Computed values

formula  symmetry  system  observed  method  remark  result
rutile-type CoF2  -  -  shear modulus = 39.22 GPa (rutile, 298 K, Hill average from single-crystal elastic constants, resonance), Poisson's ratio = 0.347 (rutile, 298 K, Hill average from single-crystal elastic constants, ultrasonic pulse)  optB88-vdW  -  aggregate shear modulus 31.9 GPa; isotropic Young's modulus 87.3 GPa; orientation-averaged Poisson's ratio 0.369; C11 123 GPa; C12 106 GPa; C13 89.7 GPa
rock-salt YbS  -  -  zone-centre TO phonon = 199 cm⁻¹ (IR)  OFR2  without LO-TO splitting  highest phonon wavenumber at q = 0 (without LO–TO splitting) 237 cm^-1
wurtz-stannite Li2CdGeS4  -  at the r²SCAN equilibrium geometry  band gap = 3.05 eV (powder, diffuse reflectance)  HSE06 with spin-orbit coupling  -  calculated direct gap E_g^dir 3.45 eV
YNiAl2  Cmcm  -  -  DFT (PBE)  -  cell parameter a 4.051 Å; b 10.292 Å; c lattice constant 6.879 Å
Li2ZnGe  F-43m  on the r2SCAN structure  -  G₀W₀@r2SCAN  -  calculated energy band gap 0.43 eV
B1 HfN  -  -  shear modulus = 202 GPa (cubic), Young's modulus = 420 GPa (ceramic, 298 K, 5% porosity), Poisson's ratio = 0.28 (sound velocity), C11 = 679 GPa (295 K, neutron scattering), C12 = 119 GPa (rock salt)  vdW-DF-cx  -  aggregate shear modulus 164 GPa; isotropic Young's modulus 414 GPa; orientation-averaged Poisson's ratio 0.263; C11 645 GPa; C12 114 GPa; C13 114 GPa
rhombohedral AgTaO3  R3c  -  a = 5.528, c = 13.716 Å (diffraction)  B3LYP  -  cell parameter a 5.586 Å; c lattice constant 13.915 Å
zero-dimensional perovskite Cs4PbBr6  R-3c  on the r2SCAN+rVV10 structure  optical gap = 3.9 eV (Pb2+ A-band transition energy)  G₀W₀@r2SCAN, plus r2SCAN's shift by spin-orbit coupling  -  calculated energy band gap 5.40 eV
demicheleite-(Cl) (BiSCl)  Pnma  -  formation enthalpy = -208 kJ/mol (give or take 0.023, at 298 K, from decomposition pressures)  vdW-DF2  -  formation energy per atom -0.80 eV atom⁻¹
Tm2S3  Ia-3  at the r²SCAN equilibrium geometry  Tm2S3 (cubic): band gap = 2.43 eV  G₀W₀@HSE06  4f levels left out  calculated energy band gap 4.05 eV
CoCO3  R-3c  -  bulk modulus = 125 GPa  rVV10, Reuss's bound, as under hydrostatic pressure  -  K_0 122 GPa
ThOS  P4/nmm  -  band gap = 2.22 eV (single crystal, single-crystal optical absorption)  HSE06 hybrid DFT  -  calculated direct gap E_g^dir 1.99 eV
orthorhombic ZnSb  -  -  longitudinal speed of sound = 3.912 km/s (300 K, Hill average of the ultrasonic elastic constants of Balazyuk et al.), transverse speed of sound = 2.206 km/s (polycrystal, 295 K, ultrasonic pulse-echo), Debye temperature = 248 K (orthorhombic ZnSb, single crystal, calorimetric, heat capacity)  vdW-DF-cx  -  sound velocity, longitudinal 3.85 km s⁻¹; transverse sound velocity v_t 2.17 km s⁻¹; Debye temperature T_D 248 K
InSb2Se4Br  C2/m  on the r2SCAN+rVV10 structure  band gap = 1.35 eV (UV-vis diffuse reflectance)  QSGW  -  calculated direct gap E_g^dir 2.01 eV
otavite (CdCO3)  R-3c  -  bulk modulus = 97 GPa  DFT-LDA  -  K_0 118 GPa
Ag3PO4  P-43n  -  formation enthalpy = -990 kJ/mol (cubic, 298 K)  r2SCANh  -  formation energy per atom -1.25 eV atom⁻¹